{"compound": "Cd4As2Br3", "space_group": "Pa-3", "measured": "volume = 27.95 Å³/atom (150 K, diffraction)", "method": "GGA-PBEsol", "volume [Å³ per atom]": 28}